Calculated properties

Task: estimate the DFT (r2SCAN) result for TaVN2 (space group Imm2).
Answer: density of states within about 0.2 eV of the Fermi energy 0.066 states/eV per atom

Task: estimate the r2SCAN+rVV10 result for Mg2SSe (space group P-4m2) ((001) plane strained biaxially by -1%).
Answer: strain-induced change in total energy 0.772 meV per atom and half-trace of the in-plane stress tensor (compression negative) -0.521 GPa

Task: estimate the DFT-LDA result for Co2Ni (space group P-3m1).
Answer: volume per atom 10.0 Å^3/atom

Task: estimate the WC result for CoPtNi6 (space group P4/mmm).
Answer: density of states within about 0.2 eV of the Fermi energy 1.419 states/eV per atom, DOS spin polarization near E_F -72.01 % and maximum site-projected spin moment 1.793 μB

Task: estimate the PET-OMat-S (machine-learned potential) result for BaCaMg4Bi4 (space group P2/m).
Answer: Voigt–Reuss–Hill shear modulus 19.62 GPa, E_VRH 48.98 GPa, ν_H 0.248, v_L (polycrystal) 3.241 km s⁻¹, polycrystalline shear wave velocity 1.876 km s⁻¹ and Θ_D (elastic) 193.1 K

Task: estimate the DFT (PBE) result for Al2NP (space group P3m1) (+0.75% biaxial strain in the (0001) plane).
Answer: volume per atom 15.5 Å^3/atom

Task: estimate the DFT (PBE) result for InGaN2 (space group R3m) (remark: doubtful: the gap is so narrow that the bands may be crossed or inverted).
Answer: calculated smallest direct gap 0.094 eV
Measurements on In0.5Ga0.5N (alloy, wurtzite, P63mc) find a band gap of 1.75 eV (film, 295 K, optical absorption).

Q: What does DFT (PBE) give for NaPb2O6I (space group Fm-3m)?
A: The CBM effective mass is 0.76 m₀.

Task: estimate the DFT (PBEsol) result for Ga2PSb (space group P3m1).
Answer: bulk modulus 62 GPa

Q: What does DFT (r2SCAN) give for La2TiScO6 (space group P4/mmm)?
A: The density of states within about 0.2 eV of the Fermi energy is 0.420 states/eV per atom.

Q: What does DFT-LDA give for SiCN2H5BrCl2 (space group Pmm2)?
A: The calculated E_g is 1.13 eV.

Q: What does SevenNet-l3i5 (machine-learned potential) give for ReO3-type WO3 (remark: without LO-TO splitting)?
A: The highest-frequency Γ mode without LO–TO splitting is 587 cm^-1.

Task: estimate the DFT (PBEsol) result for In2GaAs3 (space group I-4m2) (on the lattice of In2GaSb3).
Answer: average nearest-neighbour interatomic distance 2.747 Å and mean distance between the arsenic site and the 4 closest atoms 2.767 Å

Q: What does DFT (PBE) give for SnWTe8 (space group P422)?
A: The lowest zone-center optical phonon frequency (negative if imaginary) is 18.82 cm^-1.

Q: What does WC give for PbRuO3 (space group Pm-3m)?
A: The density of states within about 0.2 eV of the Fermi energy is 0.603 states/eV per atom, the DOS spin polarization near E_F is -3.19 % and the maximum site-projected spin moment is 0.806 μB.

Task: estimate the HSE06@PBE result for a sheet of WSe2.
Answer: calculated smallest direct gap 2.056 eV

Q: What does PW91 give for In2GaAlSbAs3 (space group Pmm2) (+2% uniaxial strain along [010], other dimensions held)?
A: The strain-induced change in total energy is 2.823 meV per atom and the uniaxial tensile stress (negative in compression) is 1.705 GPa.

Q: What does DFT (PBEsol) give for K2CdZnP2 (space group P-6m2)?
A: The ΔH_f is -0.37 eV/atom.

Q: What does DFT (PBE) give for TaNbC2 (space group R-3m) ((0001) plane strained biaxially by +3.6%)?
A: The ε_⊥ (normal to the (0001) plane) is -2.497 %.

Task: estimate the DFT (PBE) result for ScNiSi (space group Pnma).
Answer: ΔH_f -0.89 eV/atom

Task: estimate the DFT (PBE) result for Sc2InHf2N5 (space group R-3m) (at 6 GPa).
Answer: a-axis length 3.202 Å, unit cell dimension c 42.65 Å, crystal density 8.312 g cm⁻³, average nearest-neighbour interatomic distance 2.245 Å, minimum distance from Hf to its nearest neighbors 2.093 Å and longest Hf bond length in the first coordination shell 2.322 Å

Task: estimate the GW (G0W0@LDA) result for MgO (space group Fm-3m) (-0.8% biaxial strain in the (001) plane).
Answer: calculated smallest direct gap 7.298 eV
In the lab, unstrained MgO (rock salt, Fm-3m) shows a band gap of 7.7 eV.

Task: estimate the DFT (PBEsol) result for Ti2C (space group Fd-3m) (+0.5% biaxial strain in the (001) plane).
Answer: volume per atom 13.1 Å^3/atom

Task: estimate the DFT (PBE) result for AuCuSnBi (space group P3m1) ((11-20) plane strained biaxially by -2%).
Answer: lowest zone-center optical phonon frequency (negative if imaginary) 63.86 cm^-1